monoclinic NbV3Co4Si4 [Pm]
functional: PET-OMat-S (machine-learned potential)
volume: 12.4 Å³/atom

rhombohedral CuMnO2 [R-3m]
functional: MS0
density of states within about 0.2 eV of the Fermi level: 0.392 states/eV per atom
mean Fermi velocity: 2.042 10⁵ m/s
spin polarisation near the Fermi level: 100 %
largest spin moment on one atom: 3.857 μB
experiment: CuMnO2 (triclinic, magnetically ordered, P-1): ordered moment 3.05 μB (powder, for Mn, earlier neutron diffraction)

corundum-type In2O3, +2.25% shear strain between [0001] and [1-100]
functional: r2SCAN meta-GGA
remark: doubtful: two programs disagree under PBEsol
hole mass (harmonic mean over directions): 1.607 m_e

tetragonal Cs2RhCl2Br4 [I4/mmm]
functional: r2SCAN meta-GGA
net magnetic moment: 0.11 μB/atom